Calculated properties

[MS1] magnesium lanthanum zirconium oxide MgLa2ZrO6 [C2/m] (remark: doubtful): hole effective mass mh* harmonically averaged over directions = 2.003 m_e
[HSE06] Cd3Sc3Bi3SeS2 [Cm]: calculated band gap = 0.68 eV
[PET-OMAD-S (machine-learned potential)] HfZr3C4 [Pm-3m]: heat of formation = -0.95 eV atom⁻¹
[r²SCAN+SOC] MoRh [P21/m], on the lattice of TaRh: calculated band gap = 0.00 eV [measured: unstrained MoRh (phase not stated): band gap = 0 eV (a metal, no gap)]
[r2SCAN] V-Ni-Ir-Pt compound VNiIrPt [Pmmm]: V/N = 13.2 Å^3/atom
[PBEsol] KYSTe [R3m]: static dielectric constant κ = 13.2
[vdW-DF3-opt2] wurtzite-derived Mg2PN3: calculated band gap = 3.63 eV [measured: optical gap = 5.0 eV (at an unstated temperature, by diffuse reflectance spectroscopy)]
[PET-OMat-S (machine-learned potential)] Ga2AlPSb2 [P3m1], biaxially strained by +2% in the (10-10) plane: E_strained − E_unstrained = 6.950 meV per atom, average in-plane normal stress (+ tensile, − compressive) = 2.029 GPa
[PET-OMAD-S (machine-learned potential)] Pb3ZnSTe3 [Amm2] (remark: without LO-TO splitting): highest optical phonon frequency at Γ = 214 1/cm
[r2SCAN] Hf3ScTi4Sb4 [I4mm]: N(E) within ~0.4 eV of EF = 0.607 states/eV per atom
[r2SCAN] titanium gallium oxide Ti6GaO [R-3]: ab-plane electron-phonon resistivity at 300 K = 116.5 μΩ cm, e-ph resistivity at 300 K (I ∥ c) = 66.99 μΩ cm, electron-phonon coupling strength λ = 0.448, electronic MFP λe (T = 300 K) = 2.237 nm
[GW (G₀W₀@r²SCAN)] 8H-zinc sulfide [P63mc], biaxially strained by +0.8% in the (11-20) plane: calculated direct band gap = 3.549 eV [measured: unstrained ZnS (8H, P63mc): band gap = 3.83 eV]
[PBEsol] V [Im-3m], +1.5% uniaxial strain along [111]: room-temperature resistivity = 25.2 μΩ cm [measured: unstrained V (bcc, Im-3m): resistivity = 20 μΩ cm (298 K)]
[HSE06+D3(BJ)] K2ThI2Br4 [C2/m]: effective mass of electrons = 1.29 m_e
[LDA] TiPtS3Te [P3m1]: V/N = 19.4 Å^3/atom
[PBEsol] indium aluminum phosphide In3Al4P7 [R3m], lattice fixed to that of In3Al4As7 (remark: without LO-TO splitting): highest optical phonon frequency at Γ = 411 1/cm
[PET-MAD-S 1.6 (machine-learned potential)] niobium tungsten carbide NbWC [P4/nmm]: Voigt–Reuss–Hill shear modulus = 132.6 GPa, Young's modulus E in the Hill approximation = 342.9 GPa, single-crystal elastic constant C11 = 412.2 GPa, single-crystal elastic constant C12 = 208.1 GPa, single-crystal elastic constant C13 = 183.8 GPa, single-crystal elastic constant C33 = 512.8 GPa
[PET-OMAD-S (machine-learned potential)] strontium magnesium germanide SrMg3Ge2 [Pn-3m]: heat of formation = -0.21 eV atom⁻¹
[LDA] magnesium mercury telluride Mg3Hg2Te5 [R3m], at 4 GPa: V/N = 30.4 Å^3/atom
[HSE06+D3(BJ)] zirconium diselenide [R-3m], at 1 GPa: calculated direct band gap = 1.815 eV [measured: ZrSe2 (P-3m1) at ambient pressure: smallest direct gap = 1.61 eV]
[r2SCAN] LiRh2Ge [Fm-3m], on the lattice of LiCu2Ge: N(E) within ~0.2 eV of EF = 0.243 states/eV per atom, average vF = 8.879 10⁵ m/s, direction-averaged Drude plasma frequency = 6.368 eV, direction-averaged resistivity scaling figure of merit (ρ0λ) = 10.97 10⁻¹⁶ Ω m²
[PBEsol] cesium zinc phosphide Cs4ZnP2 [R-3m], biaxially strained by +0.8% in the (0001) plane (remark: doubtful): static dielectric constant κ = 9.7
[HISS] BeAl2Te3Se [P1], uniaxially strained by -3% along [100]: calculated direct band gap = 2.677 eV
[LDA] RbKNaTaSe4 [I-4] (remark: doubtful: it includes the strain energy of another functional's geometry): mixing energy relative to RbNa2TaSe4 and RbK2TaSe4 in the I-42m structure = -3.836 meV per atom
[HSE06] In4PAsSb2 [Amm2]: calculated direct band gap = 0.199 eV, Voigt–Reuss–Hill shear modulus = 27.13 GPa, Young's modulus E in the Hill approximation = 69.35 GPa, Poisson's ratio (Voigt–Reuss–Hill average) = 0.278, Vickers hardness (empirical model) = 4.097 GPa, longitudinal wave speed cL in a polycrystal = 4.030 km/s
[LDA] platinum, uniaxially strained by +3% along [001]: N(E) within ~0.2 eV of EF = 1.740 states/eV per atom, average vF = 4.382 10⁵ m/s, E_strained − E_unstrained = 7.026 meV per atom, uniaxial stress (tension positive) = 5.198 GPa
[revPBE0] CdZn3S3Te [Cm], uniaxially strained by +3% along [100] (remark: without LO-TO splitting): highest optical phonon frequency at Γ = 291 1/cm
[PET-OMat-S (machine-learned potential)] lithium scandate [I41/amd]: V/N = 10.4 Å^3/atom
[PBEsol] Rb-Li-Bi compound RbLi2Bi [Fm-3m] (remark: without LO-TO splitting): highest optical phonon frequency at Γ = 218 1/cm
[PET-OMat-S (machine-learned potential)] Mg-Ta-Rh compound MgTaRh2 [I4/mmm]: Voigt–Reuss–Hill shear modulus = 66.79 GPa, Young's modulus E in the Hill approximation = 178.8 GPa, single-crystal elastic constant C11 = 256.6 GPa, single-crystal elastic constant C12 = 127.8 GPa, single-crystal elastic constant C13 = 164.5 GPa, single-crystal elastic constant C33 = 235.9 GPa
[MACE-MPA-0 (machine-learned potential)] SrRu2S4O2 [C2], +2% biaxial strain in the (001) plane, other dimensions held (remark: doubtful: it relaxed to a cell whose proportions differ from the given one's by over 8%): E_strained − E_unstrained = 3.410 meV per atom, average in-plane normal stress (+ tensile, − compressive) = 1.456 GPa
[HSE06] NbV4Ge [Cmmm]: bulk elastic modulus = 200 GPa